Simulation summary

Sr₂TiNbO₆ (No. 87) by MACE-MPA-0 (machine-learned potential) (remark: without LO-TO splitting) => highest-frequency Γ mode without LO–TO splitting 704 1/cm
TaVSn (No. 74), lattice parameters set to TaVGa values by N12 => N(E) within ~0.2 eV of EF 0.745 states/eV per atom
MgBe₂ZnSe₄ (No. 111) by HSEsol => mean atomic volume 20.2 Å3/atom
L12 Ni₃Fe by SevenNet-0 (machine-learned potential) => mean atomic volume 11.0 Å3/atom; vs experiment: volume 11.14 Å³/atom (diffraction)
Pt₃Cu (No. 139), lattice parameters set to Co₃Cu values by HSE06 => lowest zone-center optical phonon frequency (negative if imaginary) 69.81 1/cm
omega-Nb (No. 191) by PBEsol => lowest zone-center optical phonon frequency (negative if imaginary) -172.8 1/cm
wurtzite MgSe, uniaxial strain ∥ [112̄0]: -0.75% by r2SCAN => a 4.218 angstrom, cell parameter along the c axis 6.818 angstrom, mass per unit volume 3.282 g cm⁻³, average nearest-neighbour interatomic distance 2.567 angstrom, shortest Se–neighbor distance in the first coordination shell 2.567 angstrom, largest Se–ligand distance in the first coordination shell 2.576 angstrom; vs experiment: unstrained MgSe (hexagonal, P63mc): a = 4.145, c = 6.723 Å; unstrained MgSe (rock salt, Fm-3m): density 4.21 g/cm³
HfNiP (No. 187) by HISS => N(E) within ~0.2 eV of EF 0.407 states/eV per atom, average vF 5.451 10⁵ m/s
LaYH₄ (No. 123), superlattice with a 1 + 1 repeat by LDA => mean atomic volume 12.6 Å3/atom
NaCuSe (Cmcm), at 8 GPa by PBEsol => mean atomic volume 17.4 Å3/atom; vs experiment: NaCuSe (P4/nmm) at ambient pressure: volume 19.11 Å³/atom (diffraction)
Al₂TaNbO₈ (No. 71) by PBEsol => mean atomic volume 10.3 Å3/atom
GeSi₂C₃ (No. 8), (001) biaxial strain, ε = +1% by HSE06 => theoretical lowest direct bandgap 2.579 eV